BaAg₂GeSSe₃ (P1, no. 1), +2% [100] uniaxial strain
functional: GW (G₀W₀@r2SCAN)
calculated smallest valence-to-conduction band gap at the same k-point: 1.588 eV

Li₂AlIrO₄ (P2/m, no. 10), under biaxial strain of +2% in the (100) plane
functional: HSE06 hybrid DFT
calculated smallest valence-to-conduction band gap at the same k-point: 3.625 eV

Ga₂SeTe₂ (Imm2, no. 44), under biaxial strain of +3% in the (001) plane
functional: LAK
calculated smallest valence-to-conduction band gap at the same k-point: 1.556 eV
experiment: unstrained Ga2SeTe2 (defect zincblende, vacancies without long-range order, F-43m): band gap = 1.27 eV (optical transmission and reflectance)

RbNaMgO2 (C2/c), at 15 GPa
functional: HSE06 hybrid DFT
calculated smallest valence-to-conduction band gap at the same k-point: 5.390 eV

InGa₃NP₂As (Pmm2, no. 25), +3% biaxial strain in (001), no Poisson relaxation
functional: HSE06 hybrid DFT
calculated smallest valence-to-conduction band gap at the same k-point: 0.553 eV

Sn₂CN₄ (Aea2, no. 41), -1.2% [001] uniaxial strain
functional: LAK
calculated smallest valence-to-conduction band gap at the same k-point: 2.476 eV

CuCdAlSe₃ (Cm, no. 8)
functional: r2SCAN meta-GGA
calculated smallest valence-to-conduction band gap at the same k-point: 0.627 eV

ZrMo₂O₈ (C2/c, no. 15), +2% [100] uniaxial strain
functional: vdW-DF-cx
calculated smallest valence-to-conduction band gap at the same k-point: 2.930 eV

ScInGa₂N₄ (Cm, no. 8)
functional: HSE06 hybrid DFT
calculated smallest valence-to-conduction band gap at the same k-point: 2.831 eV

HgAsP (P3m1)
functional: HSE06 hybrid DFT
remark: doubtful: the gap is so narrow that the bands may be crossed or inverted
calculated smallest valence-to-conduction band gap at the same k-point: 1.144 eV

Tl2ZrF6 (P-3m1), +3% biaxial strain in the (0001) plane, other dimensions held
functional: vdW-DF2
calculated smallest valence-to-conduction band gap at the same k-point: 5.225 eV

Fr₂NaGaF₆ (Fm3̄m, no. 225)
functional: DFT-LDA
calculated smallest valence-to-conduction band gap at the same k-point: 5.404 eV

CdZn₂O₃ (P31m, no. 157), lattice fixed to that of MgZn₂O₃
functional: CAM-B3LYP
calculated smallest valence-to-conduction band gap at the same k-point: 4.960 eV

RbMgInCl₆ (P312, no. 149), lattice fixed to that of RbMgBiCl₆
functional: r2SCAN meta-GGA
calculated smallest valence-to-conduction band gap at the same k-point: 4.346 eV

Tl2ICl (Amm2), +1% biaxial strain in the (001) plane, other dimensions held
functional: HSE06 hybrid DFT
calculated smallest valence-to-conduction band gap at the same k-point: 2.354 eV

CaCu₂SiS₄ (I4̄2m, no. 121), -0.8% [100] uniaxial strain
functional: RS-DDH
calculated smallest valence-to-conduction band gap at the same k-point: 3.366 eV

BaSb₂Te₄ (R3̄m, no. 166)
functional: DD-RSH-CAM
calculated smallest valence-to-conduction band gap at the same k-point: 0.654 eV

rock-salt CdS (Fm-3m), +3% biaxial strain in the (111) plane
functional: AM05
remark: doubtful: the gap is so narrow that the bands may be crossed or inverted
calculated smallest valence-to-conduction band gap at the same k-point: 1.120 eV
experiment: unstrained CdS (P63mc): band gap = 2.4 eV (295 K)

Mg3BN3 (P63/mmc), -0.8% biaxial strain in the (10-10) plane
functional: HSE06 hybrid DFT
calculated smallest valence-to-conduction band gap at the same k-point: 2.500 eV
strain energy per atom: 0.997 meV/atom
average in-plane stress (tensile positive): -1.621 GPa

CdZn₄SSe₄ (R3m, no. 160)
functional: evGW0@PBEsol
calculated smallest valence-to-conduction band gap at the same k-point: 1.867 eV

Li₄CdN₂ (R3̄m, no. 166)
functional: DD-r2SCANH
calculated smallest valence-to-conduction band gap at the same k-point: 2.822 eV

BaPb₃O₄ (I4mm, no. 107), lattice fixed to that of SrPb₃O₄
functional: DD-RSH-CAM
calculated smallest valence-to-conduction band gap at the same k-point: 3.833 eV

AlScO₃ (P2₁/m, no. 11)
functional: GW (G₀W₀@r2SCAN)
calculated smallest valence-to-conduction band gap at the same k-point: 7.075 eV

Sr₅SSe₄ (I4/mmm, no. 139), P = 1 GPa
functional: HSE06 hybrid DFT
calculated smallest valence-to-conduction band gap at the same k-point: 3.118 eV